With RPBE, we obtain for rock-salt HfN in Fm-3m (compare: structure) a volume V from the Hammer–Hansen–Nørskov functional (RPBE) of 11.96 Å³/atom and an energy of formation E_f at the RPBE level of -1.464 eV/atom. When HfN (Fm-3m) is measured, the volume is 11.53 Å³/atom (diffraction) and the formation enthalpy is -371 kJ/mol.